matlockite (PbFCl) in P4/nmm, at 1 GPa
functional: PBEsol
average volume per atom: 20.3 Å³/atom
experiment: PbFCl (P4/nmm) at ambient pressure: volume = 20.32 Å³/atom (diffraction)

TaWS2Se2 in P-6m2
functional: r2SCAN
density of electronic states g(E) within roughly 0.2 eV on either side of the Fermi level: 0.420 states/eV per atom

Sb2Se2Te, nanosheet
functional: PBE+D3(BJ)
me*: 0.12 m₀

MgTi2O5 in Pmmn
functional: BLYP
ΔEf: -3.13 eV per atom
experiment: MgTi2O5 (Cmcm): formation enthalpy = -2508.1 kJ/mol (298 K)

Ge5SiN8 in F-43m, -2% biaxial strain in the (001) plane
functional: HSE06@PBE
theoretical band gap Eg: 2.92 eV

HfGeO4 in Cmmm, -0.75% uniaxial strain along [010]
functional: PBE
maximum distance from Ge to its first-shell neighbors: 1.970 Å
average lateral strain: 0.049 %

ordered Ge2.5Sn0.5N4 in Pm
functional: HSE06
theoretical minimum direct band gap: 2.715 eV

ZrSn3S8 in R-3m, +1.5% biaxial strain in the (0001) plane, other dimensions held
functional: r2SCAN
me*: 0.48 m₀

LaGaIn2O6 in R3
functional: PBE
K0: 133 GPa

ordered Hf0.5Zr0.5N in P4/mmm, +1.6% biaxial strain in the (001) plane, other dimensions held
functional: PBEsol
density of electronic states g(E) within roughly 0.2 eV on either side of the Fermi level: 0.319 states/eV per atom
⟨vF⟩: 9.869 10⁵ m/s
strain energy per atom: 11.97 meV per atom
average in-plane stress (tensile positive): 10.22 GPa

NaInI2O6 in Pc, -0.75% biaxial strain in the (001) plane
functional: PBEsol
remark: doubtful
hole effective mass (harmonic mean over directions): 1.294 m₀

GeZr2O6 in C222
functional: SevenNet-0 (machine-learned potential)
K0: 77 GPa

cubic LaCoO3 in Pm-3m, at 3 GPa
functional: PBE
density of electronic states g(E) within roughly 0.2 eV on either side of the Fermi level: 0.758 states/eV per atom
spin polarisation near the Fermi level: -76.92 %
maximum site-projected spin moment: 1.159 μB

WVO4 in P-6m2
functional: LDA
density of electronic states g(E) within roughly 0.2 eV on either side of the Fermi level: 0.386 states/eV per atom
spin polarisation near the Fermi level: -43.66 %
maximum site-projected spin moment: 0.325 μB

ordered In0.5Ga0.5S0.25Se0.75 in P3m1, +3% biaxial strain in the (0001) plane
functional: PET-OMat-S+D3(BJ) (machine-learned potential)
remark: without LO-TO splitting
maximum zone-center phonon frequency (no LO-TO splitting): 269 1/cm

ordered Sn0.25Si0.75C in P3m1
functional: PBE+D3(BJ)
theoretical minimum direct band gap: 2.617 eV

AlB3N2As2 in Pmm2, at 2 GPa
functional: r2SCAN
hole effective mass (harmonic mean over directions): 0.301 m₀

La2MgIn9 in P-3m1, +3% biaxial strain in the (0001) plane
functional: PBE
theoretical band gap Eg: 0.00 eV

GdAgPb in P63/mmc, on the lattice of GdCuPb
functional: PBE
remark: doubtful
density of electronic states g(E) within roughly 0.2 eV on either side of the Fermi level: 0.339 states/eV per atom
spin polarisation near the Fermi level: -4.05 %

MoHfS4, nanosheet, on the lattice of MoReS4
functional: r2SCAN
E_vac − EF: 6.20 eV

AsSbSTe2 in R3m
functional: SevenNet-0+D3(BJ) (machine-learned potential)
average volume per atom: 26.8 Å³/atom

BaSrHfTiO6 in Pmmm, +1.5% uniaxial strain along [001]
functional: PBE
maximum distance from Ti to its first-shell neighbors: 2.048 Å
average lateral strain: -0.353 %

LiInNCl in R3m
functional: PBE+D3(BJ)
ρ: 4.611 g/cm3
average nearest-neighbour interatomic distance: 2.291 Å
unit-cell edge length a: 3.474 Å
c-axis length: 17.70 Å
Li-site bond length averaged over the 3 nearest neighbours: 2.443 Å

KLaZrTiO6 in I-4
functional: r2SCAN
unit-cell edge length a: 5.622 Å
c-axis length: 8.151 Å
ρ: 5.325 g/cm3
average nearest-neighbour interatomic distance: 2.109 Å
shortest O nearest-neighbour distance: 1.971 Å
maximum distance from O to its first-shell neighbors: 2.093 Å